CuRu (P-6m2); GGA-PBEsol (remark: without LO-TO splitting); highest phonon wavenumber at q = 0 (without LO–TO splitting): 263 cm⁻¹
ordered Ga0.5Al0.5P (P3m1); PET-OMAD-S (machine-learned potential) (remark: without LO-TO splitting); highest phonon wavenumber at q = 0 (without LO–TO splitting): 430 cm⁻¹
C15 Laves phase Pd2Ba; GGA-PBEsol (remark: without LO-TO splitting); highest phonon wavenumber at q = 0 (without LO–TO splitting): 201 cm⁻¹
cuprous oxide (Cu2O) (Pn-3m); GGA-PBEsol (remark: without LO-TO splitting); highest phonon wavenumber at q = 0 (without LO–TO splitting): 654 cm⁻¹ [experiment: highest zone-centre phonon = 605 cm⁻¹ (cuprite, single crystal, infrared reflectance with Kramers-Kronig transformation)]
geikielite (MgTiO3) (R-3), at 7.5 GPa; PET-OMAD-S (machine-learned potential) (remark: without LO-TO splitting); highest phonon wavenumber at q = 0 (without LO–TO splitting): 726 cm⁻¹ [experiment: MgTiO3 (R-3) at ambient pressure: highest zone-centre phonon = 714 cm⁻¹ (powder, 293 K, Raman spectroscopy)]
B2 SiRu; PET-OMAD-S (machine-learned potential) (remark: without LO-TO splitting); highest phonon wavenumber at q = 0 (without LO–TO splitting): 241 cm⁻¹
CsCl-type AgSc, uniaxial [001] strain of +2%; r2SCAN meta-GGA (remark: without LO-TO splitting); highest phonon wavenumber at q = 0 (without LO–TO splitting): 163 cm⁻¹
rocksalt calcium oxide (Fm-3m), uniaxial [111] strain of -1.6%; GGA-PBEsol (remark: without LO-TO splitting); highest phonon wavenumber at q = 0 (without LO–TO splitting): 283 cm⁻¹ [experiment: unstrained CaO (Fm-3m): highest zone-centre phonon = 311 cm⁻¹]
Au2Na (Fd-3m); GGA-PBEsol (remark: without LO-TO splitting); highest phonon wavenumber at q = 0 (without LO–TO splitting): 208 cm⁻¹
defect chalcopyrite In2HgTe4; GGA-PBEsol (remark: without LO-TO splitting); highest phonon wavenumber at q = 0 (without LO–TO splitting): 173 cm⁻¹
SnCdSeTe (P3m1); PET-OMAD-S (machine-learned potential) (remark: without LO-TO splitting); highest phonon wavenumber at q = 0 (without LO–TO splitting): 148 cm⁻¹
stishovite (SiO2) (P42/mnm), at 5 GPa; GGA-PBEsol (remark: without LO-TO splitting); highest phonon wavenumber at q = 0 (without LO–TO splitting): 947 cm⁻¹ [experiment: SiO2 (P42/mnm) at ambient pressure: highest zone-centre phonon = 966.2 cm⁻¹ (Raman)]
AlCuNi (P3m1); DFT-LDA (remark: without LO-TO splitting); highest phonon wavenumber at q = 0 (without LO–TO splitting): 362 cm⁻¹
rock-salt SrS (Fm-3m), +1.5% biaxial strain in the (111) plane; GGA-PBEsol (remark: without LO-TO splitting); highest phonon wavenumber at q = 0 (without LO–TO splitting): 178 cm⁻¹ [experiment: unstrained SrS (Fm-3m): zone-centre TO phonon = 185 cm⁻¹]
HgCs2O2 (I4/mmm); GGA-PBEsol (remark: without LO-TO splitting); highest phonon wavenumber at q = 0 (without LO–TO splitting): 609 cm⁻¹
infinite-layer CuCaO2; r2SCAN meta-GGA (remark: without LO-TO splitting); highest phonon wavenumber at q = 0 (without LO–TO splitting): 600 cm⁻¹ [experiment: CuCaO2 (infinite-layer, P4/mmm): highest zone-centre phonon = 573 cm⁻¹ (film, 300 K, infrared reflectivity)]